Computed values

* NpAsSe (P2_1/m): DFT (r2SCAN) largest sphere-integrated spin magnetisation 3.68 μ_B
* Cs2LaGdO4 (P-3m1): DFT (r2SCAN) largest sphere-integrated spin magnetisation 6.89 μ_B
* Y2Sc2BiP (I4mm): DFT (r2SCAN) largest sphere-integrated spin magnetisation 0.40 μ_B
* VPd6Sb (P4/mmm): DFT (r2SCAN) largest sphere-integrated spin magnetisation 1.89 μ_B
* MnTeO2 (R-3m): r2SCAN+U largest sphere-integrated spin magnetisation 4.11 μ_B
* Ba3CaLa2Cu6O14 (Cmm2): DFT (r2SCAN) largest sphere-integrated spin magnetisation 0.39 μ_B, splitting between spin-up and spin-down bands averaged over the top 1 eV of filled states 0.011 eV, avg. spin splitting (CBM to CBM + 1 eV) 0.020 eV, max. current spin polarization P_max 6 %, total energy of the lowest non-AM ordering minus that of the lowest AM ordering 1.0 meV per magnetic atom
* Cs3TlV2Cl9 (C2/m): r2SCAN+U+rVV10 largest sphere-integrated spin magnetisation 2.11 μ_B
* Rb3Cu2FeCl9 (C2/m): r2SCAN+U largest sphere-integrated spin magnetisation 3.99 μ_B
* Tl2VBr4F2 (I4/mmm): r2SCAN+U+rVV10 largest sphere-integrated spin magnetisation 0.74 μ_B
* KTi2F7 (P2/m): r2SCAN+U largest sphere-integrated spin magnetisation 0.73 μ_B
* L12 FePt3 (Pm-3m): DFT (r2SCAN) largest sphere-integrated spin magnetisation 3.61 μ_B; vs measured: ordered moment 3.3 μB (for Fe)
* Sr3YCr2O8 (P1): r2SCAN+U largest sphere-integrated spin magnetisation 2.28 μ_B
* yavapaiite-type BaMo(PO4)2: r2SCAN+U largest sphere-integrated spin magnetisation 1.10 μ_B; vs measured: ordered moment 1.42 μB (monoclinic yavapaiite-type, for Mo, 1.5 K, neutron powder diffraction)
* iron digermanide (FeGe2) (Fm-3m): DFT (r2SCAN) largest sphere-integrated spin magnetisation 2.26 μ_B; vs measured: FeGe2 (I4/mcm): ordered moment 1 μB (for Fe, 4.2 K, approximate)
* KCuFeBr5 (P1): r2SCAN+U+rVV10 largest sphere-integrated spin magnetisation 3.63 μ_B, total energy of the lowest non-AM ordering minus that of the lowest AM ordering -12 meV per magnetic atom
* FeAlF6 (P-31c): r2SCAN+U largest sphere-integrated spin magnetisation 4.13 μ_B
* AcFePoO6 (P-31c): r2SCAN+U largest sphere-integrated spin magnetisation 4.02 μ_B
* RbPdRhF6 (Imma): DFT (r2SCAN) largest sphere-integrated spin magnetisation 1.36 μ_B, splitting between spin-up and spin-down bands averaged over the top 1 eV of filled states 0.029 eV, avg. spin splitting (CBM to CBM + 1 eV) 0.043 eV, total energy of the lowest non-AM ordering minus that of the lowest AM ordering 3.1 meV per magnetic atom
* MoFeIr6 (P4/mmm): DFT (r2SCAN) largest sphere-integrated spin magnetisation 3.40 μ_B
* Fe3Al3Si2 (P-1): DFT (r2SCAN) largest sphere-integrated spin magnetisation 1.63 μ_B
* Li3OsO4 (P2/c): DFT (r2SCAN) largest sphere-integrated spin magnetisation 1.24 μ_B
* CsPbCrF6 (Imma): r2SCAN+U largest sphere-integrated spin magnetisation 2.39 μ_B, splitting between spin-up and spin-down bands averaged over the top 1 eV of filled states 0.079 eV, avg. spin splitting (CBM to CBM + 1 eV) 0.026 eV, total energy of the lowest non-AM ordering minus that of the lowest AM ordering -0.2 meV per magnetic atom
* ZrMnSi (Pnma): DFT (r2SCAN) largest sphere-integrated spin magnetisation 3.23 μ_B, total energy of the lowest non-AM ordering minus that of the lowest AM ordering -65 meV per magnetic atom
* KLi2MnBr6 (P-1): r2SCAN+U+rVV10 largest sphere-integrated spin magnetisation 4.02 μ_B